DFT results

[r2SCAN meta-GGA] CoGa4 (No. 229): density of states within about 0.4 eV of the Fermi level = 0.718 states/eV per atom
[DFT (PBE)] HfZrNbN3 (No. 107): calculated band gap = 0.00 eV
[PET-OMAD-S (machine-learned potential)] CaCuP (No. 194): volume = 17.8 Å³/atom
[WC] CuCo2Ni (No. 187): calculated band gap = 0.00 eV
[LAK] MnP-type NiSi: density of states within about 0.2 eV of the Fermi level = 0.239 states/eV per atom
[DFT-LDA] InBN2 (No. 115), +1.5% strain applied along the [110] axis (remark: without LO-TO splitting): highest zone-center phonon = 891 cm-1
[DFT-LDA] Sr2ZrRuO6 (No. 123) (remark: doubtful: it includes the strain energy of another functional's geometry): formation energy = -3.00 eV/atom
[rigid-ion Morse (force field)] ordered Ba0.5Ca0.5TiO3 (No. 123), -0.8% isotropic strain within the (110) plane: energy relative to the unstrained cell = 1.741 meV/atom, mean in-plane stress, positive in tension = -2.909 GPa
[DFT (PBEsol)] PbBe2Ge2 (No. 129): volume = 16.8 Å³/atom
[r2SCAN meta-GGA] Ga4Al2N3As3 (No. 156), -1% isotropic strain within the (0001) plane: density of states within about 0.4 eV of the Fermi level = 0.066 states/eV per atom, energy relative to the unstrained cell = 2.060 meV/atom, mean in-plane stress, positive in tension = -1.986 GPa
[DFT (PBE)] HfO2, sheet: electron affinity = 2.98 eV
[PBE+U] Gd2Pt3Pd4In16 (Cmmm): volume = 22.6 Å³/atom
[rigid-ion Morse (force field)] SnGe2SiO8 (Pmmm): bulk modulus = 269 GPa
[SCAN] GeBi2Se2Te2, two-dimensional crystal: calculated smallest direct gap = 0.934 eV
[HSE06@PBE] ordered Mo0.75W0.25S2, two-dimensional crystal: calculated smallest direct gap = 2.187 eV
[MACE-MPA-0 (machine-learned potential)] Pt2AgNiSi4 (No. 6): formation energy = -0.37 eV/atom
[PET-MAD-S 1.6 (machine-learned potential)] defect chalcopyrite CdIn2Se4 (I-4): formation energy = -0.74 eV/atom
[r2SCAN meta-GGA] ordered Sn0.0625Si0.4375Ge0.5 (No. 8): hole mass (harmonic mean over directions) = 0.138 m_e
[PET-OMAD-S (machine-learned potential)] KBiHf2O6 (No. 38), +0.8% isotropic strain within the (001) plane: energy relative to the unstrained cell = 1.601 meV/atom, mean in-plane stress, positive in tension = 2.287 GPa
[HSE06@PBE] Mg2HgS2Se (No. 8), in the Cd2HgS2Se lattice: calculated band gap = 2.44 eV
[DFT (PBEsol)] γ′-Ni3Ga: magnetic moment = 0.19 μB/atom [lab value: Ni3Ga (Pm-3m): saturation moment per atom 0.122 μB (doped with 1 at.% Fe; printed per Fe atom, magnetization)]
[WC] W2MoO9 (No. 65): volume = 15.0 Å³/atom
[DFT (PBEsol)] wurtzite MgTe, uniaxial [1-100] strain of +3%, laterally clamped: mean distance to the nearest neighbour = 2.815 Å, shortest distance from Mg to its first shell of neighbours = 2.815 Å, longest distance from Mg to its first shell of neighbours = 2.827 Å
[DFT (PBE)] In2BAs3 (No. 156), +1% isotropic strain within the (0001) plane: lattice constant a = 4.109 Å, lattice constant c = 10.12 Å, density = 5.220 g/cm³, mean distance to the nearest neighbour = 2.397 Å, shortest distance from In to its first shell of neighbours = 2.604 Å, longest distance from In to its first shell of neighbours = 2.666 Å
[DFT (PBEsol)] tetragonal PbTiO3, -3.6% isotropic strain within the (001) plane: lowest optical phonon at the zone centre (negative if imaginary) = 102.2 cm⁻¹, mean electronic relative permittivity = 6.539, long-wavelength refractive index (mean over directions) = 2.557, birefringence (extraordinary less ordinary index) = -0.067 [lab value: unstrained PbTiO3 (P4mm): electronic permittivity 7 (300 K), refractive index 2.668 (ceramic, at 633 nm, 300 K, ellipsometry)]
[DFT (PBEsol)] ZrTi2N3 (No. 71), under biaxial strain of +1% in the (001) plane, other dimensions fixed: calculated band gap = 0.00 eV
[vdW-DF-C09] MnSbS3 (No. 148): largest spin moment on one atom = 2.610 μB
[r2SCAN meta-GGA] HfSiC2 (P63mc) (remark: doubtful: it includes the strain energy of another functional's geometry): formation energy = -0.17 eV/atom
[MACE-MPA-0 (machine-learned potential)] MgGeSn2O6 (No. 146): formation energy = -1.80 eV/atom
[PET-OMat-S (machine-learned potential)] Ta3Mo3C4 (No. 156): lowest optical phonon at the zone centre (negative if imaginary) = 15.41 cm⁻¹
[SevenNet-l3i5+D3(BJ) (machine-learned potential)] Ba2SnTiO6 (No. 123), optimization started from an orthorhombic Pmmm cell: energy relative to the P4/mmm structure = 0.00 meV/atom
[HSE06 hybrid DFT] Be3CoO4 (No. 121): magnetic moment = 0.38 μB/atom